Simulation summary

Q: What does DFT-HSE06 give for BaCrO4 (barium chromate) [#88] (-0.5% strain applied along the [100] axis)?
A: The calculated direct gap Eg,dir is 3.967 eV.
When unstrained BaCrO4 (Pnma) is measured, the band gap is 2.63 eV.

Task: estimate the DFT-HSE06 result for Cd5S3Te2 [Imm2] (+1.5% biaxial strain in the (010) plane, other dimensions held).
Answer: calculated direct gap Eg,dir 1.094 eV, energy relative to the unstrained structure 4.116 meV/atom and average in-plane stress (σxx + σyy)/2 (tensile > 0) 1.565 GPa

Task: estimate the B3LYP result for Al4InGaP4As2 [#8].
Answer: calculated direct gap Eg,dir 2.873 eV

Task: estimate the PBEsol+D3(BJ) result for fluorite-type SnO2 [Fm-3m].
Answer: calculated direct gap Eg,dir 1.781 eV
In the lab, SnO2 (rutile, P42/mnm) shows a band gap of 3.8 eV (powder, UV-vis-NIR diffuse reflectance).

Q: What does DFT-HSE06 give for PtI2Br [#15] (-2% isotropic strain within the (001) plane)?
A: The calculated direct gap Eg,dir is 1.054 eV.

Task: estimate the GAM result for CaLaLiSSe2 [#63].
Answer: calculated direct gap Eg,dir 1.835 eV

Task: estimate the GW (G0W0@HSE06) result for ordered Si0.5Ge0.4Sn0.1 [#44] (under 2 GPa pressure).
Answer: calculated direct gap Eg,dir 0.662 eV

Q: What does DFT-PBEsol give for Ca2MgMoO6 [#2] (same cell size and shape as Sr2MgMoO6)?
A: The calculated direct gap Eg,dir is 2.271 eV.

Q: What does DFT-HSE06 give for Ag2ZnSnS4 [I-42m] (at 3 GPa)?
A: The calculated direct gap Eg,dir is 1.507 eV.

Q: What does DFT-PBEsol give for Ag3GeF7 [#160] (-3% strain applied along the [11-20] axis)?
A: The calculated direct gap Eg,dir is 0.704 eV.

Task: estimate the HSE06+D3 result for LaFI2 [P63/mmc].
Answer: calculated direct gap Eg,dir 3.758 eV

Q: What does r²SCAN+D3(BJ) give for C4H20Cl6Ir2O6 [#2]?
A: The calculated direct gap Eg,dir is 2.502 eV.

Q: What does evGW0@r²SCAN give for LaSH [#187] (under 3 GPa pressure)?
A: The calculated direct gap Eg,dir is 4.299 eV.

Q: What does M08-SO give for Cs2KInCl4 [#8]?
A: The calculated direct gap Eg,dir is 5.692 eV.

Q: What does DFT-HSE06 give for wurtzite ZnS [P63mc] (+3% biaxial strain in the (11-20) plane, other dimensions held)?
A: The calculated direct gap Eg,dir is 2.988 eV.
Experiment gives unstrained ZnS (2H, P63mc) a band gap of 3.91 eV (2 K, gap at Gamma).

Task: estimate the GW (G0W0@PBE) result for Li2SrNb2O7 [#139] (+1% isotropic strain within the (001) plane).
Answer: calculated direct gap Eg,dir 3.423 eV

Q: What does DFT (LDA) give for Ruddlesden-Popper strontium orthostannate [#139] (-2% strain applied along the [110] axis)?
A: The calculated direct gap Eg,dir is 3.072 eV.
As measured, unstrained Sr2SnO4 (Cmce) has an optical gap of 4.6 eV (roughly, at an unstated temperature, by optical absorption).

Q: What does DFT-HSE06 give for InGaAl5P7 [#160] (-1% isotropic strain within the (0001) plane)?
A: The calculated direct gap Eg,dir is 2.443 eV, the reciprocal of the direction-averaged inverse hole effective mass is 0.388 m_0, the energy relative to the unstrained structure is 2.569 meV/atom and the average in-plane stress (σxx + σyy)/2 (tensile > 0) is -1.967 GPa.

Task: estimate the TPSS result for Au3AsS4 [#31].
Answer: calculated direct gap Eg,dir 0.267 eV

Q: What does DD-r²SCANH give for ordered Rb0.5K0.5CO [#63] (+3% [010] uniaxial strain, lateral dimensions fixed)?
A: The calculated direct gap Eg,dir is 5.083 eV.

Q: What does HSE12s give for Ga3N2As [R32]?
A: The calculated direct gap Eg,dir is 2.711 eV and the reciprocal of the direction-averaged inverse hole effective mass is 1.554 m_0.

Q: What does PBEsol+D3(BJ) give for Li12As2BiP [#44] (-3.6% strain applied along the [010] axis)?
A: The calculated direct gap Eg,dir is 1.294 eV.

Task: estimate the DFT (LDA) result for CdSnO2 [#31] (remark: doubtful: the gap is so narrow that the bands may be crossed or inverted).
Answer: calculated direct gap Eg,dir 0.459 eV

Task: estimate the DFT-r2SCAN result for Cs3TeO3F3 [#146].
Answer: calculated direct gap Eg,dir 3.578 eV

Q: What does HSEsol give for Lu2O2Se (lutetium oxyselenide) [#164]?
A: The calculated direct gap Eg,dir is 3.001 eV.

Task: estimate the DFT-HSE06 result for Ga4B3N6P [R3m] (on the lattice of Al4B3N6P).
Answer: calculated direct gap Eg,dir 2.200 eV

Q: What does r²SCAN+rVV10 give for C20H16Cl4Cu4N4 [P-1]?
A: The calculated direct gap Eg,dir is 1.378 eV.

Task: estimate the HSE06@PBE result for Rb2AgLaCl6 [#225] (+0.75% isotropic strain within the (110) plane).
Answer: calculated direct gap Eg,dir 5.536 eV

Q: What does PBE0 give for Cd3BeS2Te2 [Pmm2]?
A: The calculated direct gap Eg,dir is 2.252 eV.

Task: estimate the MGGAC result for ordered Cs2SrCl2I0.5Br1.5 [#38].
Answer: calculated direct gap Eg,dir 5.793 eV

Q: What does DSH give for ordered Cs2CuP0.5Sb0.5 [#38]?
A: The calculated direct gap Eg,dir is 2.224 eV.

Task: estimate the HSE06+D3 result for C6H6IP [#11].
Answer: calculated direct gap Eg,dir 3.834 eV